- ordered BaTeSe₀.₅S₀.₅ in #1, (001) biaxial strain, ε = -2.4%: r2SCAN (remark: without LO-TO splitting) highest-frequency Γ mode without LO–TO splitting 264 cm⁻¹
- ordered ZrS₀.₅Se₀.₅Te in #156, lattice parameters set to Mo₂SSeTe₂ values: LDA calculated band gap 0.00 eV
- MgHgTe2 in P-4m2, +1% biaxial strain in the (001) plane: vdW-DF3-opt1 (remark: without LO-TO splitting) highest-frequency Γ mode without LO–TO splitting 243 cm⁻¹
- ZnMoN₂ in #194, (101̄0) biaxial strain, ε = -0.75%: AM05 average volume per atom 9.5 Å3/atom
- Ti₆ZnTe₂ in #189: PET-OMAD-S (machine-learned potential) bulk elastic modulus 121 GPa
- La₃Te₂S in #164: PET-OMat-S (machine-learned potential) frequency of the lowest Γ-point optical mode (negative values denote imaginary frequencies) 74.14 cm⁻¹
- ordered RhCd₀.₅Zn₁.₅ in #65: r2SCAN E_form -0.32 eV/atom
- ordered Mg₀.₆Zn₀.₄O in #12: r2SCAN E_form -2.40 eV/atom
- Fe₂Ni₂Tl in #166: PBEsol+SOC net magnetization 1.27 μB/atom
- α′-Ag₃In in #221: MS2 average volume per atom 17.7 Å3/atom [measured: volume = 17.79 Å³/atom (diffraction)]
- YHfNi₄Ga₂ in #187: SevenNet-l3i5 (machine-learned potential) elastic stiffness coefficient c44 40.36 GPa, ν_VRH 0.364, longitudinal sound speed in the polycrystalline material 4.628 km s⁻¹, transverse elastic wave velocity in the polycrystal 2.140 km s⁻¹, elastic-constant Debye temperature TD 287.7 K
- TaNbO2I4 in Cm: PBEsol (remark: doubtful) direction-averaged hole mass mh (harmonic mean) 1.520 m_0